| formula | space group | system | expt. | method | remark | result |
|---|---|---|---|---|---|---|
| monoclinic YLuSi₂O₇ | C2/m, no. 12 | -1.5% biaxial strain in the (100) plane | - | HSE06@PBE | - | theoretical energy band gap 6.8 eV |
| WSSe | - | atomically thin sheet, -2% biaxial strain in its plane | - | DFT-PBEsol | doubtful | ionisation energy 5.8 eV |
| cubic Sr₂MgReO₆ | Fm-3m, no. 225 | at 10 GPa | Sr2MgReO6 (I4/mmm) at ambient pressure: volume = 12.30 Å³/atom (diffraction) | PET-OMat-S (machine-learned potential) | - | volume per atom 12 Å3/atom |
| trigonal ordered ZrS₁.₅Se₀.₅ | P-3m1, no. 164 | - | - | PBE+D3(BJ) | - | hole conductivity effective mass (directional harmonic mean) 0.291 m_e |